{"compound": "1T'-TaTe2", "space_group": "C2/m", "method": "r2SCAN+rVV10", "transport spin polarisation Pt (negative for minority spin) [%]": 0.0, "vF (rms) [10⁵ m/s]": 3.97, "lowest Drude plasma frequency in any crystal direction [eV]": 1.39, "resistivity scaling figure of merit ρ0 × λ [10⁻¹⁶ Ω m²]": 39.8, "minimum ρλ over the transport axes [10⁻¹⁶ Ω m²]": 19.3, "resistivity × electron MFP, worst axis [10⁻¹⁶ Ω m²]": 89.1}
{"compound": "AsCuMgSe4", "space_group": "I-4, no. 82", "method": "r2SCAN+rVV10 with independent particles and HSE06's gap, where absorption reaches 1 per μm", "remark": "by direct transitions alone, 0.06 eV above the indirect gap", "absorption onset (α = 1 μm⁻¹) [eV]": 1.45}
{"compound": "SrMg2Sb2", "space_group": "P-3m1", "method": "r2SCAN+rVV10", "cell volume per atom [Å3/atom]": 30.0, "measured": "volume 29.96 Å³/atom (diffraction)"}
{"compound": "Cl6FGe2Sc", "space_group": "P-6m2, no. 187", "method": "r2SCAN+rVV10", "density [g/cm^3]": 2.77, "formation energy ΔEcp relative to the most competing phases [meV/atom]": 266, "energy of cohesion [eV atom⁻¹]": 3.66}
{"compound": "GaInO3", "space_group": "R3c, no. 161", "method": "hybrid DFT (HSE06)", "calculated minimum direct energy gap [eV]": 3.54, "density [g/cm^3]": 7.04, "measured": "GaInO3 (β-Ga2O3 type, C2/m): band gap 3.3 eV (approximate)"}
{"compound": "BrK3O", "space_group": "C2/m, no. 12", "method": "DFT (r2SCAN)", "cell volume per atom [Å3/atom]": 30.0}
{"compound": "ordered Mg0.5Hg0.5P2", "space_group": "Pc, no. 7", "method": "r2SCAN+rVV10", "density [g/cm^3]": 4.23, "energy of cohesion [eV atom⁻¹]": 3.02}
{"compound": "C2Hf3Zn", "space_group": "P-3m1, no. 164", "method": "DFT-PBE", "E_f [eV atom⁻¹]": -0.71}
{"compound": "Br4I2Zr3", "space_group": "Cm, no. 8", "system": "start: r²SCAN", "method": "GW (G₀W₀@r2SCAN)", "calculated bandgap energy [eV]": 1.09}
{"compound": "RbBaCuZrO4", "space_group": "P4/nmm", "method": "DFT (r2SCAN)", "remark": "without LO-TO splitting", "highest-frequency Γ mode without LO–TO splitting [cm⁻¹]": 790}
{"compound": "ordered Ge0.5Si0.5", "space_group": "P6_3mc, no. 186", "method": "r2SCAN+rVV10", "cell volume per atom [Å3/atom]": 21.1}
{"compound": "SrMg2As2", "space_group": "P-3m1", "method": "r2SCAN+rVV10", "remark": "with a line 83% as strong at 253 cm⁻¹", "frequency ω of the phonon with the highest Raman intensity [cm⁻¹]": 111}